First-principles data

Compound & Symmetry & System & measured & Method & Volume [Å³/atom] \\
\hline
triclinic Cl$_{12}$Fe$_4$K$_3$ & P1, No. 1 & - & - & r2SCAN+U+rVV10 & 25.3 \\
tetragonal F$_6$K$_3$Ni & P4/m, No. 83 & - & - & r2SCAN+U & 15.8 \\
triclinic CoLa$_2$NiO$_6$ & P$\bar{1}$, No. 2 & - & - & r2SCAN+U & 11.7 \\
rhombohedral Ba$_3$Lu$_4$O$_9$ & R32, No. 155 & - & Ba3Lu4O9 (R3): volume 16.24 Å³/atom (diffraction) & DFT-PBE & 16.5 \\
cubic GaMn$_2$Mo & Fm$\bar{3}$m, No. 225 & - & - & DFT-PBEsol & 12.3 \\
triclinic H$_3$O$_3$Tm & P1, No. 1 & - & - & optB86b-vdW & 9.3 \\
tetragonal Ba$_2$IInO$_3$ & P4/nmm, No. 129 & - & - & r2SCAN+rVV10 & 21.7 \\
orthorhombic N$_2$RaSi & Cmce, No. 64 & - & - & DFT-r2SCAN & 16.2 \\
orthorhombic FTl & Cmcm, No. 63 & - & FTl (Pma2): volume 21.63 Å³/atom (diffraction) & r2SCAN+rVV10 & 21.8 \\
chalcopyrite-type LiN$_2$P & - & - & volume 9.31 Å³/atom (diffraction) & DFT-r2SCAN & 9.3 \\
rhombohedral GeI$_2$La$_2$ & R$\bar{3}$m, No. 166 & - & volume 37.51 Å³/atom (diffraction) & rev-vdW-DF2 & 37.1 \\
cubic O$_4$RaTl$_2$ & Fd$\bar{3}$m, No. 227 & - & - & DFT-r2SCAN & 18.1 \\
ScIrAs & P-62m & - & - & DFT-r2SCAN & 16.4 \\
orthorhombic B$_2$MoV & Amm2, No. 38 & - & - & DFT-r2SCAN & 9.7 \\
orthorhombic BGaLi$_2$O$_4$ & C222$_1$, No. 20 & - & - & DFT-r2SCAN & 9.1 \\
Sc4Hf6Ni9 & P4/m & no spin & - & DFT-r2SCAN & 16.4 \\
TbMgPd & P-62m & - & - & DFT-PBE & 22.0 \\
cubic PrSbTeTh & F$\bar{4}$3m, No. 216 & NM calculation & - & r2SCAN+rVV10 & 28.8 \\
orthorhombic NbO$_4$V & P2$_1$2$_1$2$_1$, No. 19 & - & - & DFT-r2SCAN & 11.4 \\
Ti3TlN & Pm-3m & - & - & DFT-r2SCAN & 14.9 \\
orthorhombic Al$_3$SbSe$_4$ & Pnma, No. 62 & - & - & r2SCAN+rVV10 & 25.8 \\
hexagonal Ba$_2$BeGe$_3$ & P6/mmm, No. 191 & - & - & r2SCAN+rVV10 & 25.4 \\
orthorhombic B$_4$RuTa$_4$ & Immm, No. 71 & - & - & DFT-PBE & 11.7 \\
tetragonal Al$_2$EuOs$_4$Si$_2$ & I4/mmm, No. 139 & - & - & DFT-r2SCAN & 15.6 \\
hexagonal Co$_2$HfSi & P6$_3$/mmc, No. 194 & - & - & r2SCAN+rVV10 & 13.3 \\
cubic AlLiRh$_2$ & Fm$\bar{3}$m, No. 225 & - & - & DFT-r2SCAN & 12.6 \\
rhombohedral O$_3$TiV & R$\bar{3}$, No. 148 & - & - & r2SCAN+U & 10.5 \\
rhombohedral Cl$_3$NNa$_2$Sr$_2$ & R$\bar{3}$m, No. 166 & - & - & DFT-r2SCAN & 22.4 \\
triclinic CuF$_6$Pb & P$\bar{1}$, No. 2 & - & - & DFT-PBE & 15.7 \\
hexagonal Ge$_3$La$_2$Sr$_3$ & P6$_3$/mcm, No. 193 & - & - & DFT-r2SCAN & 32.8 \\
rhombohedral Bi$_2$CaS$_2$Te$_2$ & R$\bar{3}$m, No. 166 & - & - & rev-vdW-DF2 & 29.4 \\
tetragonal CsI$_2$Rb & P4/mmm, No. 123 & - & - & DFT-r2SCAN & 46.2 \\